Computed values

| Compound | Symmetry | Functional | Calculated min. direct gap [eV] | experimental value |
|---|---|---|---|---|
| orthorhombic MgMoO₄ | No. 63 | LDA | 3.99 | MgMoO4 (C2/m): band gap = 4.97 eV (single crystal, optical absorption edge) |
| rhombohedral Al₃C₃Sc | No. 160 | r²SCAN | 1.87 | - |
| KWO2N | Pmc21 | HSE | 2.59 | - |
| LiMgN | Pnma | HSE | 3.49 | LiMgN (alloy, Fm-3m): band gap = 3.3 eV |